## Sc₂GaAl₂Sb₅ in Cm, no. 8, ordered Cm structure with 50% unlike-atom pairs
PBE results
remark: doubtful: it includes the strain energy of another functional's geometry
energy relative to the Imm2 ordering: 2.212 meV per atom

## Gd₂O₂Se (gadolinium oxyselenide) in P3̄m1, no. 164, -0.75% [0001] uniaxial strain
PBEsol results
magnetic moment per atom: 2.80 μ_B/atom

## PbPd₃Te₄ in Pmmm, no. 47
LDA results
V/N: 28.7 Å³/atom

## YAg2 in P6/mmm, on the lattice of YGa2
MACE-MPA-0 (machine-learned potential) results
lowest ω_opt(Γ) (< 0 if imaginary): -63.66 1/cm

## Li2O in Pn-3m
PBE+U results
remark: doubtful: the cell is unstable against strain in DFT
c11: 46.43 GPa
c12: 53.25 GPa
c44: 33.22 GPa

## CoMn in C2/m
PET-OMat-S (machine-learned potential) results
E_form: 0.05 eV per atom

## VMn3O8 in Pmmm, +0.5% biaxial strain in the (010) plane
PBE results
average DOS within approximately ±0.4 eV of the Fermi level: 0.255 states/eV per atom
degree of spin polarisation around EF: 27.94 %
maximum local spin moment: 2.424 μ_B
strain energy: 0.743 meV per atom
average of the two in-plane principal stresses (tension taken as positive): 2.579 GPa

## Pt (platinum) in Fm3̄m, no. 225
TPSS results
V/N: 15.3 Å³/atom
lab value: volume = 15.09 Å³/atom (diffraction)

## TaNbC₂ in P6̄m2, no. 187
PBEsol results
V/N: 12.9 Å³/atom

## Al₄P₂AsSb in Pmm2, no. 25
GFN1-xTB (tight binding) results
Debye temperature derived from elastic moduli: 340.5 K

## Ir₃Rh in C2/m, no. 12
PBE results
average DOS within approximately ±0.2 eV of the Fermi level: 1.025 states/eV per atom

## TaAsO in P21/c
r2SCAN results
ρ: 9.704 g cm⁻³
mean distance to the closest neighbouring atom: 2.198 angstrom
length of lattice vector a: 6.011 angstrom
unit-cell parameter b: 5.715 angstrom
unit-cell edge length c: 5.490 angstrom
conventional unit-cell parameter β: 99.31 deg

## SnZnTe₂ in R3̄m, no. 166
PBEsol results
V/N: 26.3 Å³/atom

## InS (indium monosulfide) in P6̄m2, no. 187, constrained to the InSe lattice
PBE+D3(BJ) results
hole effective mass mh* harmonically averaged over directions: 0.234 m_e

## Ge₇Sn in P3m1, no. 156, ε_biax = +3% in the (0001) plane
r2SCAN+rVV10 results
V/N: 25.3 Å³/atom

## Fe₇Pt₈Ni in Cmmm, no. 65, ε_biax = -1% in the (001) plane
PBEsol results
length of lattice vector a: 10.64 angstrom
unit-cell parameter b: 14.65 angstrom
unit-cell edge length c: 2.701 angstrom
ρ: 15.87 g cm⁻³
mean distance to the closest neighbouring atom: 2.631 angstrom
shortest Pt–neighbor distance in the first coordination shell: 2.627 angstrom

## TaWS₂Se₂ in P6̄m2, no. 187
PBE+D3(BJ) results
bulk elastic modulus: 59 GPa

## NbTi3O8 in C2/m
GFN1-xTB (tight binding) results
V/N: 9.4 Å³/atom

## FeSbAs in Pmn2₁, no. 31, ε_biax = -1% in the (001) plane
PBE results
length of lattice vector a: 3.016 angstrom
unit-cell parameter b: 5.506 angstrom
unit-cell edge length c: 6.288 angstrom
ρ: 8.032 g cm⁻³
mean distance to the closest neighbouring atom: 2.435 angstrom
shortest Fe–neighbor distance in the first coordination shell: 2.379 angstrom

## Cs₂ScTlCl₆ in Fm3̄m, no. 225
LDA results
V/N: 30.8 Å³/atom

## CaSnZn₂O₄ in C2/m, no. 12
LDA results
theoretical Eg: 1.17 eV

## Ga₃Al₂Sb₂As₃ in R3m, no. 160
MACE-MPA-0 (machine-learned potential) results
V/N: 26.2 Å³/atom

## PdNi3Sn2Si2 in Pm
PBEsol results
average DOS within approximately ±0.2 eV of the Fermi level: 0.425 states/eV per atom

## PdFe in P4/mmm, no. 123, constrained to the NiFe lattice
PBEsol results
bulk elastic modulus: 476 GPa

## ZnCd₃Se₄ in P4̄3m, no. 215
r2SCAN results
me*: 0.10 m_e

## ScAlO₃ (scandium aluminate) in Cm, no. 8, -1.6% [100] uniaxial strain
LAK results
theoretical smallest direct gap: 3.824 eV

## TiW in Cmmm, no. 65, [010]–[100] shear strain: +1.2%
PBE results
lowest ω_opt(Γ) (< 0 if imaginary): 145.5 1/cm

## Fe3N in P6322
PBEsol results
magnetic moment per atom: 1.45 μ_B/atom
lab value: net moment = 1.5 μB/atom

## half-Heusler MgPtSb in F4̄3m, no. 216
PBEsol results
remark: without LO-TO splitting
highest-frequency Γ mode without LO–TO splitting: 241 1/cm

## InB₂N₃ in P6₃/mcm, no. 193
LDA results
me*: 0.33 m_e

## Li₂NbBiO₆ in R3̄, no. 148, +1.5% [0001] uniaxial strain
PBE results
hole effective mass mh* harmonically averaged over directions: 2.320 m_e

## GeSi₁₃ in R3m, no. 160
PET-OMat-S (machine-learned potential) results
Hill-averaged shear modulus GH: 58.84 GPa
Young's modulus (Voigt–Reuss–Hill average): 143.3 GPa
c11: 171.3 GPa
c12: 46.11 GPa
c13: 37.00 GPa
c33: 179.8 GPa